Compound, Space group, Functional, Result, experiment
Pr₅C₂Br₉, P2₁/c, r²SCAN+rVV10 shifted to the HSE06 gap, refractive index in the long-wavelength limit 2.28; electronic dielectric constant 5.21; real refractive index (589 nm) 2.66; Δn(λ → ∞) 0.185; optical anisotropy Δn (589 nm) 0.478; lowest photon energy with direct absorption coefficient α_dir ≥ 1 μm⁻¹ 2.16 eV, -
SmBi₃S₆, P2₁/m, r²SCAN+rVV10, formation energy per atom -0.94 eV per atom, -
KNdGeS₄, P2₁, r²SCAN+rVV10, bulk modulus 27 GPa, -
rubidium tellurate, Ama2, r2SCAN, atomic volume 22.1 Å3/atom, -
NaCa₂PuS₄, P2/m, r2SCAN, net magnetization 0.62 μB/atom, -
C₂H₁₀AlN, P2₁/c, r²SCAN+rVV10, atomic volume 9.0 Å3/atom, "volume = 9.77 Å³/atom (150 K, diffraction)"
LaYAuZn, F-43m, r2SCAN, density of states at the Fermi energy including spin-orbit interaction 0.64 per eV per atom, -
Ca₂AsP, P-6m2, r²SCAN+rVV10, B/G 1.47; longitudinal wave speed c_L 5.67 km s⁻¹; speed of sound (transverse waves) 3.39 km s⁻¹; average speed of sound 3.75 km s⁻¹; characteristic Debye temperature Θ 382 K; theoretical minimum κ_L 0.81 W m⁻¹ K⁻¹, -
potassium dicyanamide, P2₁/c, HSE06, computed energy band gap 5.01 eV, -
Mg₁₄NiSn, P-6m2, r2SCAN, computed SOC-corrected band gap 0.00 eV, -
PtInSn, F-43m, r2SCAN, lightness (L*) 75; a* -1; colour coordinate b* -7; CIELAB chroma C* 7, -
bismuth monosulfide, Cm, r²SCAN+rVV10, electronic density of states at the Fermi level N(E_F) 0.050 per eV per atom, -
Rb₂PdSnBr₆, Fm-3m, r²SCAN+rVV10, plasma frequency ω_p 1.30 eV; root-mean-square Fermi velocity 3.01 ×10⁵ m/s; ρ_0λ product 105 ×10⁻¹⁶ Ω m², -
ErNiSi₃, Cmmm, r2SCAN, electronic density of states at the Fermi level N(E_F) 0.24 per eV per atom, -
MnGaF5, Immm, r²SCAN+U, energy separation to the next valence band of the same spin 0.87 eV, -
CaAgIrF₆, P-31c, r2SCAN, number of 4d electrons per silver atom in filled states 9.9; centre of gravity of the occupied Ag 4d states with respect to the top of the valence band -1.55 eV; number of 5d electrons per iridium atom in filled states 7.0; centre of gravity of the occupied Ir 5d states with respect to the top of the valence band -1.86 eV; number of 2p electrons per fluorine atom in filled states 5.7; centre of gravity of the occupied F 2p states with respect to the top of the valence band -5.19 eV, -
Y2Ru3Si, R-3m, r2SCAN, number of 4d electrons per yttrium atom in filled states 2.1; band center ε_4d − E_F of occupied Y states -2.42 eV; number of 4d electrons per ruthenium atom in filled states 7.4; band center ε_4d − E_F of occupied Ru states -2.35 eV; number of 3p electrons per silicon atom in filled states 2.8; band center ε_3p − E_F of occupied Si states -3.77 eV, -
BaCuIn4, Pmma, r2SCAN, atomic volume 26.6 Å3/atom, -
YMg₂Cu₃, P6₃/mmc, r2SCAN, number of 4d electrons per yttrium atom in filled states 2.5; band center ε_4d − E_F of occupied Y states -2.00 eV; number of 3d electrons per copper atom in filled states 9.8; band center ε_3d − E_F of occupied Cu states -3.13 eV, -
Y2IrAgAl4, Amm2, r2SCAN, C44 49.0 GPa; C55 60.0 GPa; C66 93.9 GPa, -
La2Au2Ga3, C2/m, r2SCAN, formation energy per atom -0.73 eV per atom, -
V₆MnCo, P4/mmm, r2SCAN, logarithmic derivative of the magnetic moment with respect to volume 6.02; bulk modulus of elasticity 161 GPa, -
Ag₂TeS, C2, r2SCAN, number of 4d electrons per silver atom in filled states 9.7; band center ε_4d − E_F of occupied Ag states -4.44 eV; number of 5s electrons per tellurium atom in filled states 1.9; band center ε_5s − E_F of occupied Te states -11.56 eV; number of 5p electrons per tellurium atom in filled states 4.4; band center ε_5p − E_F of occupied Te states -2.99 eV, -
NaClO2, C2/c, r2SCAN, NN Cl–O separation 1.57 Å; NN Na–O separation 2.39 Å, -
Tl₃Pu₂TiS₆, C2/m, r2SCAN, number of 6s electrons per thallium atom in filled states 1.8; centre of gravity of the occupied Tl 6s states with respect to the top of the valence band -5.45 eV; number of 6p electrons per thallium atom in filled states 0.9; number of 6d electrons per plutonium atom in filled states 2.0; number of 5f electrons per plutonium atom in filled states 5.3; centre of gravity of the occupied Pu 5f states with respect to the top of the valence band -0.95 eV, -
C₈H₁₆N₂O₈S₂, P2₁/c, r²SCAN+rVV10, hull distance 153 meV atom⁻¹; atomization energy per atom 4.41 eV per atom; D_calc 1.65 g/cm³, -
MgZrAuIn, Pmmm, r2SCAN, Zr quadrupolar coupling constant C_Q (absolute value) 12.2 MHz; max. NQR freq. (Zr) 3.63 MHz; indium electric field gradient (V_zz) 16.3 ×10²¹ V/m²; asymmetry parameter of the electric field gradient at In 0.62; In quadrupolar coupling constant C_Q (absolute value) 304 MHz; max. NQR freq. (In) 49.0 MHz, -
LaAg₆Al₂, P4/mmm, r2SCAN, bulk modulus 87 GPa, -
BaRh₄As₁₂, Im-3, r2SCAN, imaginary dielectric function ε_2 (interband only) at 0.5 eV 39; imaginary dielectric function ε_2 (interband only) at 0.75 eV 16; imaginary dielectric function ε_2 (interband only) at 1 eV 14; imaginary dielectric function ε_2 (interband only) at 1.25 eV 10; imaginary dielectric function ε_2 (interband only) at 1.5 eV 7.6; imaginary dielectric function ε_2 (interband only) at 2 eV 9.9, -
KSrCuH₄, P2₁/m, r2SCAN, band-gap shift per unit pressure -14.9 meV/GPa; computed band gap volume deformation potential 0.32 eV; computed a_V (lowest direct gap) -0.36 eV; bulk modulus of elasticity 21.8 GPa, -
Ti₂W, P-3m1, r2SCAN, width of the hyperbolic frequency range 0.00 eV; mean imaginary dielectric constant ε₂ due to interband transitions at wavelengths of 800 to 2500 nm 53, -
La4PdS7, C2/m, r2SCAN, electronic density of states at the Fermi level N(E_F) 0.13 per eV per atom, -